We ran WC on HfTi4N5 in I4/m (-1.5% biaxial strain in the (100) plane) and found that its density of states within about 0.2 eV of the Fermi energy is 0.435 states/eV per atom.

We ran DFT-LDA on CsTiSSe in Pmm2 and found that its density of states within about 0.2 eV of the Fermi energy is 0.814 states/eV per atom, its mean carrier speed at the Fermi energy is 1.421 10⁵ m/s, its spin polarization around the Fermi energy is 61.00 % and its largest local magnetic moment (spin contribution) is 0.618 μB.

We ran DFT (PBEsol) on CSi5 in I-4m2 (under +0.75% shear between [100] and [001]) and found that its density of states within about 0.2 eV of the Fermi energy is 0.065 states/eV per atom, its strain energy is 0.246 meV per atom and its shear stress σ_s is 0.644 GPa.

When NbP in Fm-3m is calculated with DFT (PBEsol), the density of states within about 0.2 eV of the Fermi energy is 0.719 states/eV per atom, the mean carrier speed at the Fermi energy is 6.885 10⁵ m/s, the polycrystalline shear modulus in the Voigt-Reuss-Hill approximation is 82.97 GPa, the Young's modulus (Voigt–Reuss–Hill average) is 216.6 GPa, the C11 is 441.8 GPa and the C12 is 56.98 GPa.

When NbW2Mo in Pm (external pressure of 4 GPa) is calculated with r2SCAN meta-GGA, the density of states within about 0.2 eV of the Fermi energy is 0.388 states/eV per atom and the mean carrier speed at the Fermi energy is 7.915 10⁵ m/s.

We ran rVV10 on ScVBr6 in P-31m (uniaxially strained by -1% along [1-100]) and found that its density of states within about 0.2 eV of the Fermi energy is 0.731 states/eV per atom, its spin polarization around the Fermi energy is 100 %, its largest local magnetic moment (spin contribution) is 1.825 μB, its strain energy is 0.259 meV per atom and its σ (uniaxial, tension positive) is -0.240 GPa.

We ran DFT (PBE) on BaHgPb in C2/m (+3% equibiaxial strain in (001)) (remark: doubtful) and found that its density of states within about 0.2 eV of the Fermi energy is 0.298 states/eV per atom.

When Zn2SnSe2Te in I4/mmm is calculated with r2SCAN meta-GGA, the density of states within about 0.2 eV of the Fermi energy is 0.223 states/eV per atom.

When rock-salt HfN in Fm-3m is calculated with DFT-LDA, the density of states within about 0.2 eV of the Fermi energy is 0.286 states/eV per atom, the mean carrier speed at the Fermi energy is 11.55 10⁵ m/s, the polycrystalline shear modulus in the Voigt-Reuss-Hill approximation is 173.4 GPa, the Young's modulus (Voigt–Reuss–Hill average) is 436.9 GPa, the C11 is 670.3 GPa and the C12 is 119.0 GPa. In experiments on it, the shear modulus is 202 GPa (cubic), the Young's modulus is 530 GPa (fcc), the C11 is 679 GPa (295 K, neutron scattering) and the C12 is 119 GPa (295 K, neutron scattering).

We ran TPSS on BiSb3Se2Te4 in Imm2 (external pressure of 1.5 GPa) and found that its density of states within about 0.2 eV of the Fermi energy is 0.578 states/eV per atom.

When Ag2NiSn in Pm (+0.75% equibiaxial strain in (001)) is calculated with DFT-LDA, the density of states within about 0.2 eV of the Fermi energy is 0.430 states/eV per atom.

When ZrSi in P63/mmc is calculated with r2SCAN meta-GGA (remark: doubtful), the density of states within about 0.2 eV of the Fermi energy is 0.174 states/eV per atom.

When Sn3SSe5 in P3m1 (on the lattice of Pt3SSe5) is calculated with r2SCAN+rVV10, the density of states within about 0.2 eV of the Fermi energy is 0.208 states/eV per atom.

We ran WC on a sheet of AgGaSeTe (in the unit cell of InGaSeTe) and found that its density of states within about 0.2 eV of the Fermi energy is 0.669 states/eV per atom.

When Si3GeTa2 in F222 is calculated with DFT (PBE), the density of states within about 0.2 eV of the Fermi energy is 0.616 states/eV per atom.

We ran DFT (PBE) on Ga2Al3N4As in R3m and found that its density of states within about 0.2 eV of the Fermi energy is 0.144 states/eV per atom.

When B2 LiHg is calculated with r2SCAN meta-GGA, the density of states within about 0.2 eV of the Fermi energy is 0.292 states/eV per atom and the mean carrier speed at the Fermi energy is 12.22 10⁵ m/s.

We ran DFT (PBE) on TaW2 in Fmmm and found that its density of states within about 0.2 eV of the Fermi energy is 0.446 states/eV per atom and its mean carrier speed at the Fermi energy is 7.710 10⁵ m/s.

We ran DFT (PBE) on Ni3Au2Cd3 in Pmmm (+1.6% equibiaxial strain in (001)) (remark: doubtful) and found that its density of states within about 0.2 eV of the Fermi energy is 0.421 states/eV per atom.

When WMoN2 in Imm2 is calculated with r2SCAN+rVV10 (remark: doubtful: the average over energy may be far from the value at the Fermi level itself, and can even change the other way), the density of states within about 0.2 eV of the Fermi energy is 0.417 states/eV per atom.

When theta-Ga2Cu is calculated with DFT (PBEsol), the density of states within about 0.2 eV of the Fermi energy is 0.331 states/eV per atom, the polycrystalline shear modulus in the Voigt-Reuss-Hill approximation is 30.33 GPa, the Young's modulus (Voigt–Reuss–Hill average) is 81.08 GPa, the C11 is 147.1 GPa, the C12 is 20.81 GPa and the C13 is 74.98 GPa.

When C15 SrPd2 in Fd-3m (on the lattice of SrRh2) is calculated with DFT (PBEsol), the density of states within about 0.2 eV of the Fermi energy is 0.479 states/eV per atom.

When FeCo2Ni4Cu in Pmm2 is calculated with vdW-DF2, the density of states within about 0.2 eV of the Fermi energy is 0.847 states/eV per atom, the spin polarization around the Fermi energy is -65.25 % and the largest local magnetic moment (spin contribution) is 2.616 μB.

We ran DFT (PBE) on SrCaAl2O6 in P4/mmm (+1.5% uniaxial strain along [001]) and found that its density of states within about 0.2 eV of the Fermi energy is 0.645 states/eV per atom, its strain energy is 1.594 meV per atom and its σ (uniaxial, tension positive) is 3.111 GPa.

We ran rev-vdW-DF2 on AuGaNI in R3m and found that its density of states within about 0.2 eV of the Fermi energy is 0.338 states/eV per atom and its mean carrier speed at the Fermi energy is 6.076 10⁵ m/s.

We ran DFT (PBEsol) on TiNbO4 in I-4m2 and found that its density of states within about 0.2 eV of the Fermi energy is 0.630 states/eV per atom, its spin polarization around the Fermi energy is 51.68 % and its largest local magnetic moment (spin contribution) is 0.348 μB.

We ran r2SCAN+D3(BJ) on Ru3Pd2Ge2Si3 in Cmmm (external pressure of 3 GPa) (remark: doubtful) and found that its density of states within about 0.2 eV of the Fermi energy is 0.269 states/eV per atom.

We ran DFT (PBE) on calcite-type TiBO3 and found that its density of states within about 0.2 eV of the Fermi energy is 0.620 states/eV per atom, its spin polarization around the Fermi energy is 100 % and its largest local magnetic moment (spin contribution) is 0.923 μB.

We ran DFT (PBEsol) on VTa2NbC4 in Pmm2 (remark: doubtful: the average over energy may be far from the value at the Fermi level itself, and can even change the other way) and found that its density of states within about 0.2 eV of the Fermi energy is 0.408 states/eV per atom.

We ran r2SCAN meta-GGA on TiNbN2 in R-3m and found that its density of states within about 0.2 eV of the Fermi energy is 0.414 states/eV per atom, its mean carrier speed at the Fermi energy is 7.289 10⁵ m/s and its energy difference ΔE with respect to the Pmm2 phase is -113.6 meV per atom.

When AgCuAu2Sn2 in Immm (-1% equibiaxial strain in (010)) is calculated with DFT (PBE), the density of states within about 0.2 eV of the Fermi energy is 0.349 states/eV per atom and the mean in-plane normal stress in the tension-positive convention is -1.072 GPa.

We ran DFT-LDA on Hf2AuAl3 in R-3m and found that its density of states within about 0.2 eV of the Fermi energy is 0.687 states/eV per atom.